Simulation summary

With WC, we obtain for cubic Ti₄Zn₃SnO₁₂ (space group Im3̄, #204) a computed E_gap of 1.34 eV.
Calculations on monoclinic TiSi₂O₆ (space group C2, #5) (pressure: 10 GPa) with HSE06 yield a computed E_gap of 6.23 eV.
Calculations on MgBe2P2 (space group P-3m1) with HSE06@PBE yield a computed E_gap of 1.27 eV.
With PBEsol, we obtain for MnFeNi6 (space group P4/mmm) (-3% biaxial strain in the (001) plane) a computed E_gap of 0.00 eV.
With GW (G₀W₀@PBE), we obtain for antifluorite Li₂Te a computed E_gap of 3.70 eV.
Calculations on tetragonal NbYO₄ (space group P4̄m2, #115) with HSE06 yield a computed E_gap of 3.15 eV. When NbYO4 (C2/c) is measured, the band gap is 4.1 eV (powder, absorption edge and luminescence excitation).
With LDA, we obtain for orthorhombic Al₃PAs₂ (space group Imm2, #44) a computed E_gap of 1.41 eV.
Calculations on HfNiGe (space group F-43m) (+1% biaxial strain in the (001) plane) with GW (G₀W₀@PBE) yield a computed E_gap of 1.08 eV.
With HSE06@PBE, we obtain for cubic SnZrSrBaO₆ (space group F4̄3m, #216) a computed E_gap of 6.17 eV.
With PBE, we obtain for monoclinic ZnHg₂Te₃ (space group C2, #5) (biaxial ε∥ = +2%, (001) plane) a computed E_gap of 0.76 eV.
Calculations on cubic AlMn (space group Pm3̄m, #221) (lattice parameters set to MnFe values) with LDA yield a computed E_gap of 0.00 eV.
Calculations on orthorhombic VMo₃S₈ (space group Imm2, #44) (sheared by +3% between the [100] and [001] axes) with vdW-DF yield a computed E_gap of 0.00 eV.
With r²SCAN+rVV10, we obtain for rhombohedral GaInO₃ (space group R3̄, #148) (biaxial ε∥ = +2%, (0001) plane) a computed E_gap of 2.17 eV. Experiment gives unstrained GaInO3 (β-Ga2O3 type, C2/m) a band gap of 3.3 eV (approximate).
Calculations on nitratine (NaNO3) (space group R-3c) (-3% biaxial strain in the (0001) plane, other dimensions held) with PBE yield a computed E_gap of 2.95 eV.
With HSE06@PBE, we obtain for orthorhombic SnMgO₂ (space group Imma, #74) (uniaxial strain ε = +0.5% along [010]) a computed E_gap of 2.37 eV.
Calculations on TiTa3O8 (space group P2/m) with PBEsol yield a computed E_gap of 0.00 eV.
With HSEsol, we obtain for hexagonal Na₃As (space group P6₃/mmc, #194) a computed E_gap of 0.71 eV.
Calculations on monoclinic Ni₂GeSi (space group P2₁/m, #11) (+2% (001) biaxial strain, out-of-plane dimension fixed) with optB88-vdW yield a computed E_gap of 0.00 eV.
Calculations on tetragonal Ti₂SrBaO₆ (space group P4/mmm, #123) with PBE yield a computed E_gap of 1.86 eV. As measured, Ba0.5Sr0.5TiO3 (alloy, Pm-3m) has an optical gap of 3.2 eV (film, spin-coated at 8000 rpm on Si, annealed at 850 C, Tauc plot from reflectance).
With B3LYP, we obtain for CuCNSe (space group R3m) (on the lattice of CuCNS) a computed E_gap of 3.08 eV.
With r²SCAN+D3(BJ), we obtain for orthorhombic NbCl₂I₂ (space group Immm, #71) a computed E_gap of 1.19 eV.
With HSE06, we obtain for tetragonal BaTiO3 (space group P4mm) (-2% uniaxial strain along [100]) a computed E_gap of 3.35 eV. Experiment gives BaTiO3 (P4mm) a band gap of 3.2 eV (undoped).
Calculations on sinoite (Si₂N₂O) with PBE yield a computed E_gap of 5.04 eV.
Calculations on orthorhombic Zn₅CdO₆ (space group Pmm2, #25) (biaxial ε∥ = +1.6%, (001) plane) with PBEsol yield a computed E_gap of 0.40 eV.